Simulation summary

Formula, Space group, System, measured, Functional, Result
NaHZr2O5, Cm, -, -, PBE, lattice constant a 18.08 Å; lattice constant b 3.845 Å; lattice constant c 3.433 Å; density 4.010 g/cm³; mean distance to the nearest neighbour 1.828 Å; β of the conventional cell 96.40 °
InTe2, "P-3m1, No. 164", +1% biaxial strain in the (001) plane, -, PW91, "density of states within about 0.2 eV of the Fermi level 0.601 states/eV per atom; energy relative to the unstrained cell 1.075 meV/atom; mean in-plane stress, positive in tension 0.485 GPa"
wolframite-type NiWO4, -, -2% biaxial strain in the (100) plane, "NiWO4 (P2/c): ordered moment 2.25 μB (for Ni, by neutron diffraction, on a single crystal)", PBEsol, "largest spin moment on one atom 1.498 μB; energy relative to the unstrained cell 7.776 meV/atom; mean in-plane stress, positive in tension -5.750 GPa"
HgCl, I4/mmm, -2% biaxial strain in the (100) plane, -, LDA, calculated smallest direct gap 2.978 eV